Task: estimate the hybrid DFT (HSE06) result for hexagonal close-packed Zn.
Answer: modulus of elasticity in shear (isotropic) 46.6 GPa, E (polycrystalline average) 113 GPa, isotropic Poisson ratio ν 0.217, elastic constant C<sub>11</sub> 190 GPa, elastic constant C<sub>12</sub> 37.0 GPa and elastic constant C<sub>13</sub> 42.8 GPa
In experiments on it, the shear modulus is 36 GPa (hcp, commercial purity), the Young's modulus is 100 GPa (hexagonal, 293 K), the Poisson's ratio is 0.25 (hcp), the C11 is 161 GPa (hexagonal, single crystal, 298 K, adiabatic), the C12 is 36.4 GPa (single crystal, 300 K) and the C13 is 53 GPa (single crystal, 300 K).

Task: estimate the hybrid DFT (HSE06) result for olivine LiFePO<sub>4</sub> (on the r2SCAN+D4 structure) (remark: on the structure from r²SCAN+D4, of the electrons alone, at long wavelengths).
Answer: refraction index 1.71 and birefringence magnitude 0.0122
Measurements on LiFePO4 (Pnma) find a refractive index of 1.702 (triphylite, at 589 nm, greatest principal value) and a size of the birefringence of 0.008 (triphylite).

Q: What does DFT (PBEsol) give for danburite (CaSi<sub>2</sub>B<sub>2</sub>O<sub>8</sub>)?
A: The mean atomic volume is 10.5 Å³ per atom.
In the lab, CaSi2B2O8 (Pnma) shows a volume of 10.45 Å³/atom (298 K, diffraction).

Q: What does DFT (PBE) give for rutile ZnF2 (P42/mnm) (remark: the highest of several in any direction)?
A: The ω<sub>LO</sub>(Γ) is 464 cm⁻¹.

Q: What does HSE06+D3 give for KAg2SbS4 (I-42m)?
A: The formation energy is -0.47 eV atom⁻¹.

Task: estimate the r2SCAN+rVV10 result for Ga<sub>4</sub>SnS<sub>7</sub> (Pc, no. 7).
Answer: formation energy -0.78 eV atom⁻¹

Q: What does BLYP give for C15 ZrMo2 (Fd-3m)?
A: The formation energy is -0.16 eV atom⁻¹.
Experiment gives ZrMo2 (Fd-3m) a formation enthalpy of -17.4 kJ/mol (powder, high-temperature direct synthesis calorimetry).

Q: What does DFT (PBEsol) give for CeMoO4Cl (Pc)?
A: The mean atomic volume is 15.0 Å³ per atom.
When it is measured, the volume is 15.71 Å³/atom (297 K, diffraction).

Q: What does r2SCAN+rVV10 give for CuAl2-type Mn<sub>2</sub>B?
A: The a is 5.085 Å and the length of lattice vector c is 4.215 Å.
As measured, it has a = 5.148, c = 4.208 Å (CuAl2 type, X-ray diffraction).

Q: What does r2SCAN+rVV10 give for YAu3 (Pmmn)?
A: The a is 4.988 Å, the b-axis length is 6.129 Å and the length of lattice vector c is 5.096 Å.

Q: What does vdW-DF2 give for cubic perovskite RbCaF<sub>3</sub>?
A: The mean atomic volume is 18.5 Å³ per atom.
Experimentally, it has a volume of 17.56 Å³/atom (diffraction).

Task: estimate the revPBE+D3 result for hcp Ru.
Answer: elastic constant C<sub>33</sub> 713 GPa, elastic constant C<sub>44</sub> 208 GPa and elastic constant C<sub>66</sub> 217 GPa
Measurements on it find a C33 of 624 GPa (hexagonal, single crystal, 298 K), a C44 of 189.2 GPa (hexagonal, single crystal, 293 K, ultrasonic) and a C66 of 187.4 GPa (hexagonal, single crystal, 298 K).

Q: What does r2SCAN0 give for KIn(TeO3)2 (Pnma) (on the r2SCAN structure)?
A: The calculated smallest direct gap is 5.06 eV.

Task: estimate the B3LYP result for cubic Co<sub>3</sub>O<sub>4</sub>.
Answer: spin moment at the Co site 2.46 μ_B
When Co3O4 (Fd-3m) is measured, the ordered moment is 3.25 μB (for Co, 4.2 K, Co2+ site).

Task: estimate the DFT (r2SCAN) result for alpha-CuSCN.
Answer: mean atomic volume 16.1 Å³ per atom
Experiment gives CuSCN (Pbca) a volume of 16.53 Å³/atom (diffraction).

Q: What does DFT (PBE) give for Pb2MnO4 (P-421c)?
A: The a is 13.062 Å and the length of lattice vector c is 5.203 Å.
When it is measured, a = 12.773, c = 5.142 Å (diffraction).